Calculated properties

| Formula | Symmetry | System | Theory | Result | measured |
|---|---|---|---|---|---|
| Ba2PbO4 | No. 139 | on the lattice of Ba2SnO4 | PBE | shear modulus (VRH average) 52.00 GPa; Young's modulus (Voigt–Reuss–Hill average) 136.5 GPa; elastic stiffness constant C11 217.5 GPa; elastic stiffness constant C12 60.27 GPa; elastic stiffness constant C13 81.39 GPa | - |
| L12 TaRh3 | No. 221 | - | r2SCAN | cell volume per atom 14.5 Å³/atom | volume = 14.38 Å³/atom (diffraction) |